| Formula | Space group | Method | Remark | Result | measured |
|---|---|---|---|---|---|
| tetragonal LaSn | P4/mmm | DFT (PBE) | - | largest atomic moment 0.18 μB; magnetisation 0.06 T; size of the spin polarisation at Fermi level 5 %; lead of parallel spins over the best other order 2 meV per magnetic atom | - |
| half-Heusler MnPtSn | F-43m | r2SCAN+rVV10 | - | largest atomic moment 4.05 μB; magnetisation 0.78 T; size of the spin polarisation at Fermi level 26 % | ordered moment 3.52 μB (cubic half-Heusler, for Mn, 2 K, powder neutron diffraction), saturation moment per atom 1.17 μB (C1b) |
| hexagonal Li<sub>2</sub>ReRu<sub>2</sub>Rh<sub>3</sub> | P-6m2 | r2SCAN meta-GGA | the magnetic order is undecided | largest atomic moment 0.34 μB; magnetisation 0.05 T; size of the spin polarisation at Fermi level 12 %; lead of parallel spins over the best other order 0.0 meV per magnetic atom | - |
| orthorhombic CrP<sub>3</sub> | Pnma | r2SCAN meta-GGA | - | largest atomic moment 2.64 μB; magnetisation 0.00 T; size of the spin polarisation at Fermi level 0.0 %; lead of parallel spins over the best other order -9 meV per magnetic atom | - |
| tetragonal PaIr<sub>2</sub>B<sub>2</sub>C | I4/mmm | r2SCAN meta-GGA | - | largest atomic moment 0.49 μB; magnetisation 0.10 T; size of the spin polarisation at Fermi level 50 %; lead of parallel spins over the best other order 19 meV per magnetic atom | - |
| monoclinic TlFe<sub>3</sub>Te<sub>3</sub> | P2<sub>1</sub>/m | r2SCAN meta-GGA | - | largest atomic moment 2.57 μB; magnetisation 0.36 T | - |
| hexagonal SrPdBi | P6<sub>3</sub>/mmc | r2SCAN meta-GGA | - | largest atomic moment 0.05 μB; magnetisation 0.02 T; size of the spin polarisation at Fermi level 35 % | - |
| trigonal lithium hexafluoromanganate(IV) (Li<sub>2</sub>MnF<sub>6</sub>) | P321 | r2SCAN+U | the magnetic order is undecided | largest atomic moment 2.50 μB; magnetisation 0.38 T; lead of parallel spins over the best other order 0.0 meV per magnetic atom | - |
| Ba2CuWO6 | I4/mmm | r2SCAN meta-GGA | - | largest atomic moment 0.68 μB; magnetisation 0.00 T; lead of parallel spins over the best other order -33 meV per magnetic atom | - |
| orthorhombic Ni<sub>2</sub>CrO<sub>3</sub> | Immm | r2SCAN+U | - | largest atomic moment 3.08 μB; magnetisation 0.00 T; lead of parallel spins over the best other order -120 meV per magnetic atom | - |
| rhombohedral Mg<sub>2</sub>Ti<sub>3</sub>B<sub>2</sub>O<sub>4</sub> | R-3m | HSE06 hybrid DFT | - | largest atomic moment 1.14 μB; magnetisation 0.00 T | - |
| tetragonal Ag<sub>2</sub>FeGaTe<sub>4</sub> | P-4m2 | r2SCAN+rVV10 | - | largest atomic moment 3.42 μB; magnetisation 0.00 T; lead of parallel spins over the best other order -314.5 meV per magnetic atom | - |